Calculated properties

We ran PBE+D3(BJ) on InGaO$_{2}$ [P-6m2, No. 187] and found that its cell volume per atom is 15 Å³ per atom.

When YGaO3 [C2/m] is calculated with TPSS (remark: doubtful: it includes the strain energy of another functional's geometry), the E − E(Pnma) is 150.1 meV/atom.

We ran MACE-MPA-0 (machine-learned potential) on CsSbNb$_{2}$O$_{7}$ [P4/mmm, No. 123] and found that its wavenumber of the lowest-lying optical phonon at the Brillouin zone centre (negative if imaginary) is -241.2 cm^-1.

When MoVTe$_{2}$Se$_{2}$ [P3m1, No. 156] (+0.5% biaxial strain in the (0001) plane) is calculated with LDA, the cell volume per atom is 22 Å³ per atom.

When GeSi$_{11}$C$_{2}$ [R3m, No. 160] (-1.2% biaxial strain in the (0001) plane) is calculated with GFN1-xTB (tight binding), the electronic density of states near the Fermi level (within about 0.4 eV) is 0.137 states/eV per atom.

We ran LDA on SnPtS4 [P2/m] (+2% biaxial strain in the (001) plane) and found that its computed E$_{g}$ is 0.7 eV.

We ran LAK on La3AgAu2O6 [C2/m] (remark: doubtful: it includes the strain energy of another functional's geometry) and found that its formation energy from the elements is -2.5 eV per atom.

When CoSi [F-43m] is calculated with PBE, the electronic density of states near the Fermi level (within about 0.2 eV) is 0.514 states/eV per atom and the E − E(P213) is 981.5 meV/atom.

When sinoite (Si$_{2}$N$_{2}$O) (-0.8% biaxial strain in the (001) plane) is calculated with PBEsol, the strain energy is 1.697 meV/atom and the average of the two in-plane principal stresses (tension taken as positive) is -2.558 GPa.

When Cd$_{3}$Mg$_{3}$SSe$_{5}$ [P3m1, No. 156] is calculated with PBEsol, the wavenumber of the lowest-lying optical phonon at the Brillouin zone centre (negative if imaginary) is 22.39 cm^-1.

When NiAs-type CoAs is calculated with PBEsol, the isotropic aggregate V$_{P}$ is 5.944 km s⁻¹, the shear sound speed (polycrystalline) is 3.153 km s⁻¹ and the Debye temperature derived from elastic moduli is 443.7 K. When CoAs (orthorhombic MnP-type, Pnma) is measured, the Debye temperature is 397 K (single crystal, calorimetric, heat capacity).

We ran PBEsol on CrFeCu$_{4}$Ge$_{2}$ [R-3m, No. 166] and found that its cell volume per atom is 13 Å³ per atom.